Compound, Space group, Case, Theory, Remark, Result, observed
ordered Mg0.5Hg0.5O, R-3m, at 4 GPa, HSE, doubtful: two programs disagree under PBEsol, minimum first-shell distance around Hg 1.972 Å; d_max from Hg to its first coordination shell 1.972 Å, -
NH4At, Imm2, -, PBEsol+D3, -, computed Eg (direct) 3.384 eV, -
Al5Co4Ru, P4/mmm, -, r2SCAN+rVV10, -, density of electronic states g(E) within roughly 0.2 eV on either side of the Fermi level 0.299 states/eV per atom, -
SnCo2MnSc2, P-3m1, -, AM05, doubtful: it includes the strain energy of another functional's geometry, formation energy from the elements -0.23 eV/atom, -
ordered In0.75Ga0.25P, R3m, -, HSE, doubtful: it includes the strain energy of another functional's geometry, formation energy from the elements -0.35 eV/atom, -
B2 PdCu, Pm-3m, -, GGA-PBEsol, -, V/N 13.0 Å^3/atom, volume 13.34 Å³/atom (diffraction)
ordered In0.4Ga0.6N, Imm2, -, PET-MAD-S 1.6 (machine-learned potential), -, frequency of the lowest Γ-point optical mode (negative values denote imaginary frequencies) 91.52 cm⁻¹, -
ordered La3Tl2Al0.5Ga0.5, C2/m, -, PBEsol+D3(BJ), -, computed energy gap 0.00 eV, -
GaAlInBP4, Pm, -, HSE, -, mean separation ⟨d⟩ between aluminum and its 4 closest neighbors 2.379 Å; mean separation ⟨d⟩ between indium and its 4 closest neighbors 2.478 Å, -
AlPdPt2, Fmmm, -, HSE, -, density of electronic states g(E) within roughly 0.4 eV on either side of the Fermi level 0.403 states/eV per atom, -
Ru7PdSi4, I-42m, -, PET-OMat-S (machine-learned potential), without LO-TO splitting, highest phonon wavenumber at q = 0 (without LO–TO splitting) 381 cm⁻¹, -
ordered Ga0.2Al0.8Sb, I-4m2, -, PET-OMAD-S+D3(BJ) (machine-learned potential), -, "frequency of the lowest Γ-point optical mode (negative values denote imaginary frequencies) 48.44 cm⁻¹; mean phonon thermal conductivity κph at a temperature of 300 K 28.29 W m⁻¹ K⁻¹; κL (⊥ c, 300 K) 31.48 W m⁻¹ K⁻¹; average lattice thermal conductivity of the isotopically pure crystal at room temperature 28.76 W m⁻¹ K⁻¹", -